Calculated properties

CaCuAs2O7 (P21/c, #14) by r²SCAN => bulk modulus 57 GPa
Y2ZnSe (Cmcm, #63) by r²SCAN => bulk modulus 74 GPa
TaAlGe (Fdd2) by r²SCAN => bulk modulus 159 GPa
La12Ni23Rh36Cu (P-6m2) by r²SCAN => bulk modulus 175 GPa
ilmenite-type ZnGeO3 by r²SCAN => bulk modulus 195 GPa
MgHf2Pt2 (P4/mbm) by r²SCAN => bulk modulus 152 GPa
Al2GeTe (I-42d) by r2SCAN+rVV10 => bulk modulus 57 GPa
FeAsS (P21/c, #14) by r²SCAN => bulk modulus 152 GPa; vs experiment: bulk modulus = 123 GPa (powder, synchrotron X-ray diffraction in a diamond anvil cell to 28.2 GPa)
AuSc16Mo7O48 (Fmmm, #69) by r²SCAN => bulk modulus 187 GPa
Y5Bi3 (P63/mcm, #193) by r2SCAN+rVV10 => bulk modulus 64 GPa
NdCo2Ge2 (I4/mmm) by r²SCAN => bulk modulus 114 GPa
Ag16Hg7NiSn8Se8S24 (Cm, #8) by r2SCAN+rVV10 => bulk modulus 49 GPa